Calculated properties

| Crystal | Space group | Case | Method | Remark | Result | measured |
|---|---|---|---|---|---|---|
| TaCo6Ti5 | #65 | at 10 gigapascals | GGA-PBEsol | doubtful | magnetization M 0.2 μB/atom | - |
| CdF2 | #62 | (010)-plane biaxial strain: +2% | GGA-PBEsol | doubtful: two programs disagree under PBEsol | reciprocal of the direction-averaged inverse hole effective mass 5.724 m0 | - |
| MoPd3 | #194 | - | EAM (force field) | - | C44 25.43 GPa; Voigt-Reuss-Hill Poisson ratio ν_VRH 0.394; longitudinal wave velocity of the polycrystalline aggregate 4.240 km/s; transverse wave speed cT in a polycrystalline solid 1.775 km/s; Debye temperature from elastic constants 239.1 K | - |
| Rh2AgGe | #123 | P4/mmm chemical order, 67% hetero-pairs | HSE | - | theoretical Eg 0.0 eV | - |
| Th2CrSnN2As2 | #115 | - | HSE | - | DOS near EF (about ±0.2 eV) 0.225 states/eV per atom; near-EF spin polarization -73.92 %; maximum local spin moment 3.928 Bohr magnetons | - |
| Y9In3O2 | #164 | +3.6% [11-20]/[1-100] shear strain | MACE-MPA-0 (machine-learned potential) | - | strain energy 3.831 meV/atom; σ_shear 1.395 GPa | - |
| Rb2GeBr2I2 | I4/mmm | - | GGA-PBEsol | - | theoretical Eg 1.0 eV | - |
| RbKSc2P2O | I4mm | on the lattice of RbKSc2As2O | HSE | - | theoretical lowest direct bandgap 0.837 eV | - |
| C10H6F6N2O2 | P-1 | - | HSE06+D3(BJ) | - | theoretical Eg 4.3 eV | - |
| CuGa2Te4 | I-42m | started as Fmm2 | PET-OMAD-S (machine-learned potential) | - | ΔEf -0.2 eV/atom | - |
| Ge6SnSe8 | R-3 | - | r2SCAN+rVV10 | - | ΔEf -0.2 eV/atom | - |
| HfZrVSe6 | #146 | - | HSE06+D3(BJ) | - | magnetization M 0.2 μB/atom | - |
| AlBiO3 | #12 | (001)-plane biaxial strain: +1% | PET-OMat-S+D3(BJ) (machine-learned potential) | - | strain energy 1.283 meV/atom; average in-plane stress (tensile positive) 1.652 GPa | - |
| AgCuCl6 | R-3 | at 4.5 GPa | r²SCAN | - | reflectance at 589 nm 54.56 %; real part of the complex refractive index at 589 nm 1.470; imaginary part of the refractive index at 589 nm 2.615; real part of the complex refractive index at 193 nm 1.830; imaginary part of the refractive index at 193 nm 0.090 | - |
| CrAu3 | #221 | all spins aligned parallel | HSE | - | magnetization M 1.2 μB/atom | - |
| Pd6CuAuIn2 | P-1 | +1.6% biaxial strain in the (001) plane | GGA-PBEsol | - | V/N 16 Å³ per atom | - |
| Zr2Co2Sn | #127 | +1.5% strain applied along the [001] axis | GGA-PBEsol | - | DOS near EF (about ±0.2 eV) 0.867 states/eV per atom; strain energy 1.435 meV/atom; σ (uniaxial, tension positive) 1.663 GPa | - |
| SnH3Br | #31 | - | vdW-DF-C09 | doubtful: it includes the strain energy of another functional's geometry | ΔEf -0.1 eV/atom | - |
| CdTe | - | - | HSE | - | theoretical Eg 1.3 eV | band gap = 1.45 eV (298 K) |
| CaNbO2 | #166 | - | r²SCAN | - | V/N 12 Å³ per atom | - |
| PbO | #221 | - | GGA-PBEsol | - | V/N 16 Å³ per atom | PbO (P4/nmm): volume = 19.84 Å³/atom (diffraction) |
| Ga2BNP2 | #8 | - | MS0 | doubtful: it includes the strain energy of another functional's geometry | ΔEf -0.3 eV/atom | - |
| ZrIrAl | #189 | - | GGA-PBEsol | - | D_calc 10.09 g/cm3; mean distance to the closest neighbouring atom 2.649 Å; unit cell dimension a 7.087 Å; c lattice constant 3.524 Å; mean distance between the zirconium site and the 15 closest atoms 3.116 Å | - |
| TiAgZn2 | #225 | - | MS2 | - | DOS near EF (about ±0.2 eV) 0.590 states/eV per atom; ⟨vF⟩ 3.559 10⁵ m/s | - |